Computed values

Q: What does r2SCAN give for T2-V5B2Si (under biaxial strain of -1.6% in the (100) plane)?
A: The volume per atom is 10.8 Å³/atom.
Measurements on unstrained V5B2Si (I4/mcm) find a volume of 11.38 Å³/atom (diffraction).

Task: estimate the PET-OMat-S (machine-learned potential) result for ordered CsGeBr1.5I1.5 in Cm, #8 (under biaxial strain of -1.2% in the (001) plane).
Answer: volume per atom 42.2 Å³/atom